{"formula": "IrLa2Ni2", "sg": "Immm, No. 71", "xc": "DFT-PBEsol", "atomic volume [Å3/atom]": 19.0}
{"formula": "In6O12W", "sg": "R-3, No. 148", "xc": "PET-OMat-S (machine-learned potential)", "atomic volume [Å3/atom]": 12.9, "lab value": "volume 12.19 Å³/atom (diffraction)"}
{"formula": "Cu2STe2", "sg": "C2/m, No. 12", "case": "+3% (001) biaxial strain", "xc": "r²SCAN+SOC", "atomic volume [Å3/atom]": 23.0}
{"formula": "Fr2LiTl3Cl6", "sg": "Amm2", "xc": "DFT-PBEsol", "atomic volume [Å3/atom]": 35.8}